Computed values

PtCu$_3$ (space group Pm$\bar{3}$m, no. 221) was studied in MACE-MPA-0 (machine-learned potential), where its mean atomic volume equals 13.0 A^3/atom.
CdPbP$_2$ (space group P$\bar{4}$m2, no. 115) (at 2 GPa) was studied in HSEsol, where its calculated band gap equals 0.00 eV.
Within GGA-PBEsol, CoCu (space group P-6m2) is found to have a mean atomic volume of 10.9 A^3/atom.
Within PBE+D3(BJ), AlB$_3$N$_4$ (space group P$\bar{6}$m2, no. 187) is found to have a calculated band gap of 3.34 eV.
HfTiN$_2$ (space group C2, no. 5) (-2.4% biaxial strain in the (001) plane) was studied in r²SCAN, where its density of electronic states g(E) within roughly 0.4 eV on either side of the Fermi level equals 0.365 states/eV per atom.
K$_2$TaNbO$_6$ (space group R3m, no. 160) (-1.5% biaxial strain in the (11-20) plane) was studied in GGA-PBE, where its E$_{strained}$ − E$_{unstrained}$ equals 5.008 meV/atom and its mean in-plane stress σ$_∥$ (positive = tensile) equals -4.123 GPa.
In experiments on Cu2O (Pn-3m), the highest zone-centre phonon is 605 cm⁻¹ (cuprite, single crystal, infrared reflectance with Kramers-Kronig transformation). cuprite (Cu$_2$O) was studied in GGA-PBE (remark: without LO-TO splitting), where its highest-frequency Γ mode without LO–TO splitting equals 609 1/cm.
Experimentally, Y2O3 (Ia-3) has a formation enthalpy of -1906 kJ/mol (298 K). Within r²SCAN+rVV10, cubic Y2O3 (space group Ia-3) (remark: doubtful: it includes the strain energy of another functional's geometry) is found to have a formation energy of -3.99 eV/atom.
K$_2$Na$_2$GeSe$_4$ (space group Fddd, no. 70) was studied in GGA-PBE (remark: without LO-TO splitting), where its highest-frequency Γ mode without LO–TO splitting equals 273 1/cm.
Within r²SCAN, LiCuCl$_2$ (space group R$\bar{3}$m, no. 166) (at 9 GPa) is found to have a mean atomic volume of 14.5 A^3/atom.
Within HSE06@PBE, Pb$_4$Sn$_3$Te$_7$ (space group C2/m, no. 12) (+3% uniaxial strain along [100], other dimensions held) is found to have a calculated band gap of 0.68 eV.
Within rev-vdW-DF2, SnZnTe$_2$ (space group P4mm, no. 99) is found to have a density of electronic states g(E) within roughly 0.2 eV on either side of the Fermi level of 0.406 states/eV per atom, a ⟨v$_F$⟩ of 5.909 10⁵ m/s, an elastic tensor component C$_{11}$ of 47.87 GPa, an elastic tensor component C$_{12}$ of 70.65 GPa, an elastic tensor component C$_{13}$ of 11.88 GPa and an elastic tensor component C$_{33}$ of 23.99 GPa.
CrNbVN$_3$ (space group P$\bar{6}$2c, no. 190) was studied in PET-OMat-S (machine-learned potential), where its formation energy equals -0.84 eV/atom.
Within LDA, WMoN2 (space group P3m1) is found to have a density of electronic states g(E) within roughly 0.2 eV on either side of the Fermi level of 0.356 states/eV per atom.
Within GGA-PBEsol, V$_2$NbN$_3$ (space group P$\bar{3}$m1, no. 164) is found to have a mean atomic volume of 9.2 A^3/atom.
Within SevenNet-l3i5 (machine-learned potential), In$_2$GaAlO$_6$ (space group R3, no. 146) (+2.4% biaxial strain in the (0001) plane) is found to have a mean atomic volume of 11.6 A^3/atom.
Within GGA-PBEsol, Ta$_2$W$_3$Mo (space group Cmm2, no. 35) is found to have a mean atomic volume of 16.2 A^3/atom.
Within HSE06, Ge7Si5 (space group P3m1) is found to have a calculated band gap of 0.79 eV.
Within PET-OMAD-S (machine-learned potential), InGaAs$_2$ (space group P3m1, no. 156) is found to have a mean atomic volume of 25.5 A^3/atom.
corundum-type Ti$_2$O$_3$ (+0.5% biaxial strain in the (10-10) plane) was studied in LDA (remark: doubtful), where its density of electronic states g(E) within roughly 0.2 eV on either side of the Fermi level equals 0.405 states/eV per atom.
hcp Li was studied in r²SCAN (remark: doubtful), where its density of electronic states g(E) within roughly 0.2 eV on either side of the Fermi level equals 0.446 states/eV per atom and its ⟨v$_F$⟩ equals 8.315 10⁵ m/s.
MnCo$_3$ (space group R$\bar{3}$m, no. 166) was studied in MEAM (force field), where its mean atomic volume equals 11.2 A^3/atom.
Within GGA-PBE, a two-dimensional crystal of Ge$_2$SSe is found to have a minimum optical phonon frequency ω$_{min}$ at the Γ point (imaginary modes negative) of 50.71 1/cm.
In experiments on BaTiO3 (P4mm), a = 4, c = 4.03 Å (tetragonal perovskite (E2_1)) and the density is 6 g/cm³ (300 K). Within GGA-PBE, tetragonal perovskite BaTiO$_3$ is found to have a unit-cell parameter a of 3.996 Å, a c of 4.227 Å, a density of 5.736 g/cm^3, an average distance from each atom to its closest neighbor of 2.093 Å, a distance from titanium to the closest atom in its first coordination shell of 1.815 Å and a distance from Ti to its farthest first-shell neighbor of 2.009 Å.
Within GGA-PBE, AuCo2Sn (space group P-6m2) (no spin) (remark: doubtful) is found to have a density of electronic states g(E) within roughly 0.4 eV on either side of the Fermi level of 1.529 states/eV per atom.
Within GGA-PBE, Ge$_3$Si$_3$N$_8$ (space group C2, no. 5) (+2% biaxial strain in the (010) plane) (remark: doubtful) is found to have an orientationally averaged effective hole mass (harmonic average) of 1.458 m₀ and an E$_{strained}$ − E$_{unstrained}$ of 8.092 meV/atom.
TiVW$_2$N$_2$ (space group C222, no. 21) was studied in GGA-PBE, where its density of electronic states g(E) within roughly 0.4 eV on either side of the Fermi level equals 0.463 states/eV per atom and its ΔE vs. Imm2 order equals -2.693 meV/atom.
GaAlAsSb (space group Pmm2, no. 25) was studied in HSE06 (remark: doubtful: the step to a band edge, which was taken from another method's bands, may not hold here), where its calculated band gap equals 0.76 eV.
Within rSCAN, Pb$_3$Sn$_2$ZnS$_6$ (space group P4mm, no. 99) is found to have a calculated E$_g$ (direct) of 0.445 eV.
BaSrTi$_2$O$_6$ (space group Fm$\bar{3}$m, no. 225) (-0.75% biaxial strain in the (001) plane) was studied in r²SCAN, where its density equals 5.638 g/cm^3, its average distance from each atom to its closest neighbor equals 2.132 Å, its distance from strontium to the closest atom in its first coordination shell equals 2.777 Å, its distance from Sr to its farthest first-shell neighbor equals 2.795 Å and its strain perpendicular to the (001) plane equals 0.510 %.
A two-dimensional crystal of InSc$_3$SeTe$_5$ (on the lattice of BiSc3SeTe5) was studied in LDA (remark: doubtful), where its D(E$_F$) equals 0.270 states/eV per atom.
ScIn3O6 (space group R3) was studied in GGA-PBE (remark: doubtful: it includes the strain energy of another functional's geometry), where its formation energy equals -2.01 eV/atom.